First-principles data

Formula; Space group; System; Theory; Remark; Result; observed
Rb₄GeS₄; P4̄3m, cubic; ε_biax = -4.5% in the (001) plane; DFT-PBEsol; -; cell volume per atom 29.5 Å3/atom; -
CoCdTe₂; R3m, rhombohedral; -; DFT-r2SCAN; not the ground state; "DOS within ~0.2 eV of EF 0.510 states/eV per atom; mean Fermi speed 2.699 10⁵ m/s; spin polarization ratio near the Fermi energy -37.21 %; largest single-site spin moment (m_max) 2.127 Bohr magnetons"; -
TlEuSSe; R3m, rhombohedral; using the YbTlSSe cell parameters; DFT-r2SCAN; -; magnetization M 1.57 Bohr magnetons per atom; -
Pb2TiCrO6; P4/mmm; -; DFT (LDA); -; magnetization M 0.20 Bohr magnetons per atom; -
LaRbF₄; R3̄m, rhombohedral; ε_biax = -0.8% in the (0001) plane; optB88-vdW; doubtful; orientationally averaged effective hole mass (harmonic average) 4.342 m0; -
MoN (molybdenum mononitride); P6₃/mmc, hexagonal; -; DFT-PBEsol; -; formation energy per atom -0.63 eV atom⁻¹; MoN (phase not stated): formation enthalpy = -17 kcal/mol, or -0.369 eV/atom
ordered CsCd₀.₅Hg₀.₅F₃; Fm3̄m, cubic; -; DFT-PBE; -; "lattice parameter along the a axis 9.234 Å; D_calc 5.844 g/cm3; mean nearest-neighbour distance 2.476 Å"; -
Ga₂Ni₉Mn; P4/mmm, tetragonal; -; DFT-PBE; -; largest single-site spin moment (m_max) 3.060 Bohr magnetons; -
MnCaF₄; I4/mcm, tetragonal; -; DFT-PBE; -; effective mass of electrons 0.97 m0; -
Ni₂CoRu; Cc, monoclinic; -; SevenNet-l3i5 (machine-learned potential); -; bulk modulus B 233 GPa; -
YGe₂TaO₈; I4̄m2, tetragonal; using the YSi₂TaO₈ cell parameters; DFT-PBE; -; "mean nearest-neighbour distance 1.792 Å; mean Ge-site bond distance (CN = 4) 1.727 Å"; -
beta-CdH₂O₂; -; +4.5% axial strain in the [112̄0] direction; rev-vdW-DF2; -; "orientationally averaged effective hole mass (harmonic average) 1.189 m0; energy relative to the unstrained structure 4.617 meV/atom; longitudinal stress in uniaxial tension (+) or compression (−) 3.433 GPa"; -
K₃N (potassium nitride); P6₃/mmc, hexagonal; -; DFT-r2SCAN; -; calculated VBM–CBM gap 0.00 eV; -
Mo₅Ta; Cmmm, orthorhombic; ε_biax = +2% in the (001) plane; RPBE; doubtful: the average over energy may be far from the value at the Fermi level itself, and can even change the other way; DOS within ~0.2 eV of EF 0.551 states/eV per atom; -
sphalerite zinc telluride; -; at 4 GPa; DFT-PBE; -; calculated VBM–CBM gap 1.44 eV; ZnTe (F-43m) at ambient pressure: band gap = 2.26 eV (bulk)
ordered Sn₀.₅Ge₀.₂₅Si₀.₂₅O₂; P2/m, monoclinic; ε_biax = +4.5% in the (001) plane; DFT-PBE; -; orientationally averaged effective hole mass (harmonic average) 3.085 m0; -
half-Heusler SnCuMg; -; -; PBE+D3(BJ); -; bulk modulus B 67 GPa; -
VTa₃O₁₀; Pm, monoclinic; -1% axial strain in the [010] direction; PET-OMat-S (machine-learned potential); -; "energy relative to the unstrained structure 0.989 meV/atom; longitudinal stress in uniaxial tension (+) or compression (−) -2.265 GPa"; -
ordered Mg₀.₃₇₅Cd₀.₁₂₅Zn₀.₅O; Pm, monoclinic; applied [001]–[010] shear of +1.5%; DFT-PBE; -; effective mass of electrons 0.22 m0; -
Nb₂Ta₂HfC₅; R3̄m, rhombohedral; ε_biax = -3% in the (0001) plane; DFT-PBE; -; strain along the (0001) plane normal 2.116 %; -
Sn; Pm-3m; -; DFT-PBEsol; -; bulk modulus B 55 GPa; Sn (I41/amd): bulk modulus = 52 GPa (commercial purity)
GeZr2O6; C222; -; MACE-MPA-0 (machine-learned potential); without LO-TO splitting; top zone-centre optical mode 865 cm^-1; -
Mo₃TaS₄Se₄; P3m1, trigonal; -; rev-vdW-DF2; doubtful: it includes the strain energy of another functional's geometry; formation energy per atom -0.87 eV atom⁻¹; -
CrTiHfN3; Imm2; +1% biaxial strain in the (001) plane; rSCAN; -; "DOS within ~0.2 eV of EF 0.306 states/eV per atom; spin polarization ratio near the Fermi energy -25.10 %; largest single-site spin moment (m_max) 2.743 Bohr magnetons"; -
PbTiSr₂O₆; I4/m, tetragonal; -; DFT-PBEsol; doubtful; orientationally averaged effective hole mass (harmonic average) 2.332 m0; -
ordered PbS₀.₂₅Se₀.₂₅Te₀.₅; C2/m, monoclinic; +0.75% axial strain in the [100] direction; PET-OMat-S (machine-learned potential); -; cell volume per atom 31.9 Å3/atom; -
PbZrO₃ (lead zirconate); Cmcm, orthorhombic; +2.4% axial strain in the [100] direction; DFT-PBEsol; -; cell volume per atom 14.1 Å3/atom; unstrained PbZrO3 (Pbam): volume = 14.25 Å³/atom (300 K, diffraction)
ordered PbSe₀.₂Te₀.₈; I4/mmm, tetragonal; -; DFT-PBEsol; -; "lattice parameter along the a axis 4.515 Å; lattice constant c 31.86 Å; D_calc 8.313 g/cm3; mean nearest-neighbour distance 3.148 Å"; -
ReWS₄; P6̄m2, hexagonal; -; rev-vdW-DF2; -; "DOS within ~0.2 eV of EF 0.540 states/eV per atom; spin polarization ratio near the Fermi energy 14.71 %; largest single-site spin moment (m_max) 0.407 Bohr magnetons"; -
Ga₂InPAs₂; P3m1, trigonal; -; PET-OMAD-S (machine-learned potential); -; bulk modulus B 63 GPa; -
Zr₂LaKO₆; I4̄2m, tetragonal; (001)-plane biaxial strain: +1.6%, cell clamped out of plane; DFT-PBE; -; "orientationally averaged effective hole mass (harmonic average) 1.402 m0; energy relative to the unstrained structure 6.758 meV/atom; average in-plane stress (σxx + σyy)/2 (tensile > 0) 4.961 GPa"; -
beta-silicon nitride; P6₃/m, hexagonal; -0.8% axial strain in the [0001] direction; DFT-PBE; -; cell volume per atom 10.6 Å3/atom; unstrained Si3N4 (P63/m): volume = 10.40 Å³/atom (295 K, diffraction)